Calculated properties

Ta3V3N4 in P4mm
functional: GGA-PBEsol
mean atomic volume: 10.7 Å³ per atom

NaCl-type lutetium nitride
functional: PET-OMAD-S (machine-learned potential)
mean atomic volume: 12.7 Å³ per atom
expt.: volume = 13.53 Å³/atom (diffraction)